Q: What does HSE06 give for a (11-20)-oriented surface of MgO₂Zn in #160 (8.1 Å film)?
A: The EA is 3.03 eV.

Task: estimate the HSE06 result for the (100) surface of SnGeO4 in Cmmm (6.5 Å film).
Answer: EA 6.74 eV

Q: What does PBEsol give for a (110)-oriented surface of GeO₄Si in #109 (6.5 Å film)?
A: The EA is 5.46 eV.

Q: What does LDA give for a nanosheet of SeSn₂Te in #12 (1 layer)?
A: The EA is 3.74 eV.

Q: What does PBEsol give for a nanosheet of Ge₂HSi?
A: The EA is 3.68 eV.

Q: What does LDA give for a nanosheet of tungsten(IV) sulfide in #194 (4 layers)?
A: The EA is 4.43 eV.
Experiment gives WS2 (R3m) an electron affinity of 3.62 eV (film, 1 layer, inverse photoemission with UPS).

Task: estimate the PBE result for a nanosheet of BiScSeTe₂.
Answer: EA 4.64 eV

Task: estimate the HSE06@PBE result for the (110) surface of InGa2P3 in Cmc21 (3.9 Å film).
Answer: EA 3.22 eV

Task: estimate the PBE result for the (11-20) surface of LuScSbBi in R3m (6.4 Å film).
Answer: EA 4.00 eV

Q: What does LDA give for a neutral V_Mo center (next to 3 S and 3 Se) in a sheet of Mo₃S₄Se₂ (27-atom cell)?
A: The EA is 5.29 eV.

Task: estimate the PBE result for a (010)-oriented surface of As₄Ga₃In in #8 (8.2 Å film).
Answer: EA 3.59 eV

Task: estimate the PBE result for a (111)-oriented surface of dicopper oxide in #224 (7.5 Å film).
Answer: EA 4.31 eV
In the lab, Cu2O (Pn-3m) shows an electron affinity of 3.1 eV (approximate value).

Task: estimate the HSE06@PBE result for the (11-20) surface of Cs2O in R-3m (8.5 Å film).
Answer: EA 1.26 eV
As measured, Cs2O (R-3m) has an electron affinity of 0.6 eV (approximate).

Q: What does PBE give for the (11-20) surface of Si2GeSn in P3m1 (8.2 Å film, hydrogen-capped)?
A: The EA is 3.37 eV.

Q: What does LDA give for a nanosheet of molybdenum(IV) sulfide?
A: The EA is 4.28 eV.

Q: What does PBEsol give for a (110)-oriented surface of BrI₂Rb₃ in #123 (6.0 Å film)?
A: The EA is 1.71 eV.